At the r2SCAN+D3(BJ) level, trigonal Hf2SnS3Se3 [P3m1] (-1.5% biaxial strain in the (0001) plane) shows a lowest optical phonon at the zone centre (negative if imaginary) of 18.39 cm⁻¹.
According to MACE-MPA-0 (machine-learned potential), tetragonal Ba2Y2LiAg3 [I4mm] (-1% uniaxial strain along [001]) has a lowest optical phonon at the zone centre (negative if imaginary) of 40.19 cm⁻¹.
At the HSEsol level, C49-TiSi2 shows a volume of 13.7 Å³ per atom. In the lab, TiSi2 (Fddd) shows a volume of 14.14 Å³/atom (diffraction).
At the DFT (LDA) level, trigonal Ba2SH2 [P-3m1] shows a hole mass (harmonic mean over directions) of 0.569 m_e, a shear modulus (Hill average) of 20.60 GPa, a Young's modulus (Hill average) of 52.76 GPa, an elastic constant C11 of 66.36 GPa and an elastic constant C12 of 24.49 GPa.
According to DFT-HSE06, Ag2MnSbS4 [I-42m] has a calculated band gap of 0.00 eV.
At the DFT-HSE06 level, rhombohedral NiSnF6 [R-3] (at 5 GPa) shows a lattice constant a of 4.897 Å, a lattice constant c of 13.82 Å, a density of 5.056 g/cm³, a mean distance to the nearest neighbour of 1.964 Å, a shortest distance from Sn to its first shell of neighbours of 1.961 Å and a longest distance from Sn to its first shell of neighbours of 1.961 Å. In experiments on NiSnF6 (R-3) at ambient pressure, a = 5.15 Å (powder, uncertain last digit).
According to DFT-PBEsol, wurtzite BeTe [P6_3mc] has a bulk modulus of 60 GPa. Measurements on BeTe (zinc blende (B3), F-43m) find a bulk modulus of 66.8 GPa (powder, 300 K).
According to DFT-HSE06, cubic ordered RuGa0.5Al0.5 [Fm-3m] (on the lattice of Co2GaAl) has a calculated band gap of 0.00 eV.
At the r2SCAN+rVV10 level, Fe3Rh4Ge [P4/mmm] (at 8 GPa) shows a net magnetic moment of 1.58 μB per atom.
At the DFT (LDA) level, monoclinic Mg3Te2S [Cc] shows a mean electronic relative permittivity of 5.308 and a long-wavelength refractive index (mean over directions) of 2.304.
At the DFT-HSE06 level, rhombohedral KLi2As [R3m] (on the lattice of KLi2P) shows a calculated band gap of 0.82 eV.
At the DFT-r2SCAN level, cubic AgInC4N4 [P-43m] (at 1.5 GPa) shows a volume of 25.1 Å³ per atom.